{"formula": "BaMnSbSe4", "sg": "P21/c", "xc": "DFT (r2SCAN)", "theoretical density [g/cm^3]": 5.02, "decomposition energy ΔEd (compound minus competing phases) [meV per atom]": 48, "cohesive energy (E_coh) [eV atom⁻¹]": 3.61}
{"formula": "CaBi₂SnO₈", "sg": "P2", "xc": "DFT (r2SCAN)", "theoretical energy band gap [eV]": 0.70}
{"formula": "Bi₃Sb₅Te₃Se₉", "sg": "P2₁/m", "xc": "r2SCAN+rVV10", "net spin moment [μ_B/atom]": 0.00}
{"formula": "Ag₂O₃ (silver sesquioxide)", "sg": "Fdd2", "xc": "DFT (r2SCAN)", "mean atomic volume [Å3/atom]": 12.5, "observed": "volume = 12.36 Å³/atom (diffraction)"}
{"formula": "BiPtAlSe₄", "sg": "Cm", "xc": "r2SCAN+rVV10", "mean atomic volume [Å3/atom]": 25.1}
{"formula": "TiCo₂Be(112̄6) surface", "sg": "R3̄m", "xc": "DFT (r2SCAN)", "work function φ [eV]": 4.16}
{"formula": "MoO2F", "sg": "P4/mmm", "xc": "r2SCAN+rVV10", "theoretical density [g/cm^3]": 4.28, "decomposition energy ΔEd (compound minus competing phases) [meV per atom]": 102, "cohesive energy (E_coh) [eV atom⁻¹]": 5.41, "density of states at the Fermi energy [per eV per atom]": 0.15}
{"formula": "delta-Ni₂Al₃", "xc": "DFT (r2SCAN)", "formation energy [eV atom⁻¹]": -0.64, "observed": "formation enthalpy = -67.5 kcal/mol (298 K)"}
{"formula": "Cr₄Sb₂P₃", "sg": "Pmn2₁", "xc": "r2SCAN+rVV10", "mean atomic volume [Å3/atom]": 17.0}
{"formula": "BaGe₂NbN₅", "sg": "P6₃mc", "xc": "DFT (r2SCAN)", "net spin moment [μ_B/atom]": 0.00}
{"formula": "Mg₃O₂(SeO₃)", "sg": "P1̄", "xc": "r2SCAN+rVV10", "formation energy [eV atom⁻¹]": -2.29}
{"formula": "chalcopyrite ZnSnAs2", "sg": "I-42d", "xc": "r2SCAN+rVV10", "mean atomic volume [Å3/atom]": 25.0, "observed": "volume = 25.04 Å³/atom (diffraction)"}
{"formula": "Ag₅PO₄", "sg": "P1̄", "xc": "PET-MAD, harmonic, on a structure that the potential relaxed and DFT didn't", "frequency of the softest zone-centre optic mode with a machine-learning interatomic potential (negative when imaginary) [cm^-1]": 9, "ML-potential frequency of the top Gamma-point phonon excluding the LO shift [cm^-1]": 1010, "minimum phonon frequency over cell-doubling q-points with a machine-learned interatomic potential (negative values denote imaginary frequencies) [cm^-1]": 4, "MLIP minimum phonon frequency ω_min (negative if imaginary, otherwise 0) [cm^-1]": 0, "maximum phonon frequency (machine-learning potential) [cm^-1]": 1010, "MLIP-predicted mean phonon wavenumber [cm^-1]": 290}
{"formula": "CaTiC", "sg": "P3̄m1", "xc": "DFT (r2SCAN)", "remark": "the magnetic order is undecided", "net spin moment [μ_B/atom]": 0.09}
{"formula": "NbWO4", "sg": "P21", "case": "(001) surface", "xc": "DFT (r2SCAN)", "γ_surf [J/m²]": 1.51}
{"formula": "BaMo₂O₆", "sg": "P4/mmm", "xc": "DFT (r2SCAN)", "net spin moment [μ_B/atom]": 0.00}
{"formula": "Nb₃C₃Sb", "sg": "Pmmm", "xc": "DFT (r2SCAN)", "remark": "the magnetic order is undecided", "net spin moment [μ_B/atom]": 0.03}
{"formula": "LiFeSi₂O₆", "sg": "I4̄2d", "xc": "r2SCAN+U", "mean atomic volume [Å3/atom]": 12.6, "observed": "LiFeSi2O6 (C2/c): volume = 10.39 Å³/atom (diffraction)"}
{"formula": "NaNiO2", "sg": "Pna21", "xc": "hybrid DFT (HSE06)", "net spin moment [μ_B/atom]": 0.00}
{"formula": "Ti5Cu8Ga3", "sg": "Pmmm", "xc": "DFT (r2SCAN)", "remark": "the magnetic order is undecided", "net spin moment [μ_B/atom]": 0.13}
{"formula": "Zr₃Co", "sg": "Cmcm", "xc": "DFT (r2SCAN)", "shear modulus G [GPa]": 40, "elastic modulus (E) [GPa]": 105}
{"formula": "BP₃N₆", "sg": "P1", "xc": "DFT (r2SCAN)", "shear modulus G [GPa]": 142, "elastic modulus (E) [GPa]": 332}
{"formula": "Ba₃SrO₃", "sg": "C2/m", "xc": "DFT (r2SCAN)", "remark": "the magnetic order is undecided", "net spin moment [μ_B/atom]": 0.02}
{"formula": "Hg4PoTe3", "sg": "Cm", "xc": "r2SCAN+rVV10", "net spin moment [μ_B/atom]": 0.00}